Calculated properties

Q: What does GGA-PBEsol give for In3Al5P2As2Sb4 (space group Cm, #8)?
A: The m_e* is 0.12 m₀.

Q: What does GGA-PBE give for Co3Fe2NiP4 (space group Pmm2)?
A: The crystallographic density D_x is 6.698 g/cm^3, the average distance from each atom to its closest neighbor is 2.194 Å, the cell parameter a is 3.136 Å, the cell length b is 6.272 Å, the unit-cell parameter c is 5.937 Å and the mean nearest-neighbour (NN) distance of nickel for a coordination number of 4 is 2.334 Å.

Q: What does vdW-DF-C09 give for a neutral Se vacancy (site 3 of 3) in Pt2SSe3 (space group Pm) (24-atom cell) (remark: doubtful: the average over energy may be far from the value at the Fermi level itself, and can even change the other way)?
A: The density of states within about 0.4 eV of the Fermi energy is 0.307 states/eV per atom.

Q: What does PBE+D3(BJ) give for GaInSSe (space group Pm, #6)?
A: The cell parameter a is 6.611 Å, the cell length b is 3.820 Å, the unit-cell parameter c is 16.02 Å, the crystallographic density D_x is 4.851 g/cm^3, the average distance from each atom to its closest neighbor is 2.488 Å and the β angle of the conventional unit cell is 90.04 °.

Task: estimate the GGA-PBEsol result for the (1 0 0) facet of ordered Ge0.5Si0.5O2 (space group P-42_1m, #113) (thickness t = 4.4 Å).
Answer: valence band maximum below the vacuum level 7.76 eV

Task: estimate the PBE+D3(BJ) result for a neutral Ta interstitial (Ta_i) in Mo2WTaS8 (space group Pmm2, #25) (24-atom supercell, referenced to the pure elements).
Answer: formation energy E_f -0.19 eV

Q: What does LDA give for the (0 1 0) facet of ordered Hf0.5Zr0.5O2 (space group Pc, #7) (thickness t = 15.1 Å)?
A: The calculated bandgap is 3.40 eV.

Task: estimate the GGA-PBE result for neutral Te on the S site (Te_S) in Zn3SSeTe (space group P3m1, #156) (24-atom supercell, referenced to the pure elements) (remark: doubtful: it includes the strain energy of another functional's geometry).
Answer: formation energy E_f 0.97 eV

Q: What does GGA-PBEsol give for Si substituting for Ga (next to 4 Sb) in In2Ga4P3Sb3 (space group Pmm2) (1 in 8)?
A: The substitution energy E_sub is 1.00 eV.

Task: estimate the optB86b-vdW result for the (0 0 1) facet of Ta3Ge4Si2 (space group C2, #5) (thickness t = 20.0 Å).
Answer: density of states within about 0.2 eV of the Fermi energy 0.547 states/eV per atom

Q: What does GGA-PBEsol give for the (0 1 0) facet of Ge2Sb2Te5 (space group Cm, #8) (thickness t = 12.0 Å)?
A: The valence band maximum below the vacuum level is 4.48 eV.

Task: estimate the r²SCAN result for C substituting for N (next to 1 Al and 3 Ga) in InGaAlN3 (space group P3m1) (5.56% C) (remark: doubtful: the moment doesn't fit the electron count, so bands are partly filled on this k-mesh).
Answer: M_tot per cell 0.616 Bohr magnetons and maximum local spin moment 0.079 Bohr magnetons

Task: estimate the MACE-MPA-0 (machine-learned potential) result for Pt5PdGe3 (space group Amm2, #38).
Answer: formation energy -0.40 eV per atom

Q: What does PET-MAD-S 1.6 (machine-learned potential) give for a neutral Hf-on-Ti antisite in HfTiN2 (space group P4/mmm) (32-atom cell, from the pure elements)?
A: The formation energy E_f is 0.02 eV.

Q: What does GGA-PBE give for the (1 1 0) facet of ordered Cd0.5Hg0.5Se (space group Pmn2_1, #31) (thickness t = 11.4 Å)?
A: The valence band maximum below the vacuum level is 5.49 eV.

Task: estimate the GGA-PBE result for a sheet of MoSeTe (space group P63mc) (1 layer) (remark: doubtful).
Answer: electron affinity 4.19 eV

Task: estimate the SevenNet-l3i5 (machine-learned potential) result for a Cl-on-O substitution (Cl_O) (site 3 of 3) in ordered Ge0.25Sn0.75O2 (space group Immm, #71) (1 out of 16).
Answer: substitution energy E_sub 2.99 eV

Q: What does GGA-PBEsol give for a neutral vacant Na site (Vac_Na) in MnNaAs (space group P4/nmm, #129) (supercell of 24 atoms)?
A: The mean outward NN displacement Δr around the defect is -0.035 Å and the maximum host-atom displacement is 0.110 Å.

Task: estimate the GLLB-SC result for chalcopyrite AlCuSe2 (space group I-42d, #122).
Answer: calculated largest eigenvalue gap in the neighborhood of the Fermi level 2.555 eV and calculated energy of the lowest unoccupied state relative to the highest occupied state 2.555 eV
As measured, AlCuSe2 (I-42d) has a band gap of 2.6 eV.

Q: What does PET-OMat-S (machine-learned potential) give for NiPdGeSi (space group P2_1, #4)?
A: The atomic volume is 14.5 Å^3/atom.

Task: estimate the GGA-PBEsol result for the (0 0 1) facet of rutile-type CrO2 (thickness t = 5.8 Å).
Answer: valence band maximum below the vacuum level 6.14 eV

Task: estimate the GGA-PBE result for Sr4Pd8As4BiSbP2 (space group I4mm).
Answer: density of states within about 0.4 eV of the Fermi energy 0.444 states/eV per atom and Sr2Pd4As2SbP–Sr2Pd4As2BiP mixing energy (P4mm endmembers as reference) 1.150 meV per atom

Q: What does r²SCAN give for Ta substituting for Re in cubic ReO3 (space group Pm-3m) (1 in 8) (remark: doubtful)?
A: The substitution energy E_sub is -3.72 eV.

Q: What does GGA-PBE give for ZnPtSc2 (space group Fm-3m, #225) (remark: doubtful: it includes the strain energy of another functional's geometry)?
A: The formation energy is -0.82 eV per atom.

Task: estimate the r²SCAN result for shandite-type Sn2Co3S2.
Answer: density of states within about 0.4 eV of the Fermi energy 0.355 states/eV per atom, spin polarisation near the Fermi level 57.96 % and maximum local spin moment 0.413 Bohr magnetons
Experiment gives Sn2Co3S2 (R-3m) an ordered moment of 0.3 μB (rhombohedral shandite, for Co, earlier transport measurements as cited).

Task: estimate the HSE result for the (1 1 0) facet of chalcopyrite-type SnZnSb2 (thickness t = 6.7 Å).
Answer: electron affinity 4.65 eV

Task: estimate the GGA-PBEsol result for a W-on-Zr substitution (W_Zr) in tetragonal Al3Zr (doped with 12.5% tungsten).
Answer: density of states within about 0.4 eV of the Fermi energy 0.305 states/eV per atom

Q: What does rev-vdW-DF2 give for the (1 0 0) facet of Au3Pd2 (space group C2/m, #12) (thickness t = 12.1 Å) (remark: doubtful)?
A: The density of states within about 0.2 eV of the Fermi energy is 0.491 states/eV per atom.

Task: estimate the GGA-PBEsol result for In5AlPAs5 (space group P1).
Answer: cell parameter a 4.235 Å, cell length b 7.324 Å and unit-cell parameter c 11.19 Å

Q: What does GGA-PBE give for Ge substituting for Ga in In3GaP2As2 (space group P-4m2) (1 in 4)?
A: The substitution energy E_sub is 1.01 eV.

Task: estimate the GGA-PBEsol result for the (1 0 0) facet of Si2CGe (space group Pmn2_1, #31) (thickness t = 5.1 Å).
Answer: average distance from each atom to its closest neighbor 2.002 Å, slab thickness d between the centres of the outermost atoms 4.682 Å and min. internuclear distance 1.824 Å

Task: estimate the GGA-PBEsol result for the (0 1 0) facet of Ga2S2Se (space group Cc, #9) (thickness t = 9.8 Å).
Answer: average distance from each atom to its closest neighbor 2.309 Å, slab thickness d between the centres of the outermost atoms 8.717 Å and min. internuclear distance 2.228 Å